Simulation summary

monoclinic Zn5Ag7Sr [C2], Cd at the Zn position (next to 6 Ag and 4 Zn), 1 of 10 replaced
functional: HSEsol
density of states within about 0.4 eV of the Fermi level: 0.299 states/eV per atom

Ti3AlC [Pm-3m]
functional: HSE06
density of states within about 0.4 eV of the Fermi level: 0.448 states/eV per atom
shear modulus (Hill average): 118.5 GPa
Young's modulus (Hill average): 288.9 GPa
elastic constant C11: 362.7 GPa
elastic constant C12: 75.59 GPa
elastic constant C44: 104.2 GPa
observed: shear modulus 83.4 GPa (powder), Young's modulus 208.9 GPa (powder)